Calculated properties

[GLLB-SC] SnGe3Se4 [Pm]: calculated direct band gap = 1.395 eV
[DFT (PBE)] orthorhombic perovskite barium zirconium sulfide, -3% biaxial strain in the (010) plane: calculated direct band gap = 0.748 eV; vs experiment: unstrained BaZrS3 (perovskite, Pnma): band gap 1.73 eV (direct, UV-Vis and photoluminescence)
[DFT (PBE)] yttrium orthoaluminate [I4/mcm], at 16 GPa: calculated direct band gap = 3.696 eV
[WC] AsCl2KSr2 [P-6m2]: calculated direct band gap = 0.602 eV
[WC] SiSn [R3m]: calculated direct band gap = 0.329 eV
[DFT (PBEsol)] Ag2BrCl [P3m1]: calculated direct band gap = 0.926 eV
[DFT (PBEsol)] AlIn2N6Sc3 [P3m1], -0.75% biaxial strain in the (0001) plane: calculated direct band gap = 1.128 eV
[HSE06@PBE] Ca3O8PSb [R3m]: calculated direct band gap = 4.921 eV
[HSE06@PBE] potassium iodide [Fm-3m], at 6 GPa: calculated direct band gap = 5.565 eV; vs experiment: KI (rocksalt, Fm-3m) at ambient pressure: band gap 6.2 eV
[HSE06 hybrid DFT] Ge7Si [Amm2], -1% uniaxial strain along [010]: calculated direct band gap = 0.541 eV
[PBE0@PBE] MgO2Zn [P3m1], -1% biaxial strain in the (0001) plane: calculated direct band gap = 4.077 eV; vs experiment: MgO2Zn (alloy, P63mc): band gap 4.5 eV (film)
[DFT (PBEsol)] Mg2STe [P3m1], +1% biaxial strain in the (0001) plane: calculated direct band gap = 1.617 eV
[PBE+D3] 1T-tin(IV) selenide [P-3m1], +3% uniaxial strain along [1-100]: calculated direct band gap = 0.659 eV; vs experiment: unstrained SnSe2 (CdI2 type, P-3m1): smallest direct gap 1.62 eV (single crystal, 300 K, forbidden direct transitions, optical absorption edge)
[GFN1-xTB (tight binding)] GeSi [C2/c], at 2 GPa: calculated direct band gap = 0.358 eV
[B3LYP] CsF6KPt [F-43m], +2% uniaxial strain along [111]: calculated direct band gap = 5.115 eV
[HSE06@PBE] Hf5N8Si [R-3m], at 10 GPa: calculated direct band gap = 2.391 eV
[RPBE] silicon dioxide [I41/amd]: calculated direct band gap = 6.567 eV; vs experiment: SiO2 (P42/mnm): optical gap 8.75 eV (single crystal, 290 K, optical absorption threshold)
[r2SCAN meta-GGA] HgMg3S2Se2 [Pmm2]: calculated direct band gap = 1.738 eV
[PBE0@PBE] GaN3Y2 [I4/mmm]: calculated direct band gap = 2.601 eV
[r2SCAN meta-GGA] WSe2, sheet: calculated direct band gap = 1.662 eV
[r²SCAN+D3(BJ)] AlGa2N3 [P3m1], P3m1 order with 33% unlike pairs: calculated direct band gap = 2.908 eV; vs experiment: AlGa2N3 (alloy, P63mc): band gap 4.09 eV (film, photoluminescence peak)
[HSE06@PBE] HZO [P-4m2], +0.8% uniaxial strain along [110]: calculated direct band gap = 6.290 eV
[DFT (PBE)] magnesium germanium nitride [P3m1], -1% biaxial strain in the (0001) plane: calculated direct band gap = 0.369 eV; vs experiment: MgGeN2 (Pna21): band gap 4.28 eV (film, optical transmittance)
[HSE06@PBE] tantalum(V) oxide [Cmmm], +3% uniaxial strain along [100], other dimensions held: calculated direct band gap = 4.446 eV; vs experiment: unstrained Ta2O5 (Amm2): band gap 4.0 eV (powder, diffuse reflectance)
[HSE06@PBE] AsGa4In2P5 [Cm]: calculated direct band gap = 1.320 eV
[DFT (PBE)] Ag2C4N4S4Zn [C2/c], +1.5% uniaxial strain along [100], other dimensions held: calculated direct band gap = 3.155 eV
[GW (G₀W₀@PBEsol)] CaO4Sr [I422]: calculated direct band gap = 5.479 eV
[HSE06 hybrid DFT] Pb2SSe [R-3m], at 0.5 GPa: calculated direct band gap = 0.693 eV; vs experiment: PbS0.5Se0.5 (alloy, Fm-3m) at ambient pressure: band gap 0.33 eV (300 K)
[HSE06@PBE] Al6N8SnZn [Pm], -4.5% uniaxial strain along [010], other dimensions held: calculated direct band gap = 3.557 eV
[HSE06@PBE] Ba2I2O [Cmmm], -2% uniaxial strain along [010]: calculated direct band gap = 3.630 eV
[WC+SOC] RbAuSe [Cmcm], +4.5% biaxial strain in the (001) plane: calculated direct band gap = 1.835 eV
[PBE0] zinc-blende aluminium phosphide [F-43m]: calculated direct band gap = 4.751 eV; vs experiment: smallest direct gap 3.63 eV (zincblende, 4 K, optical)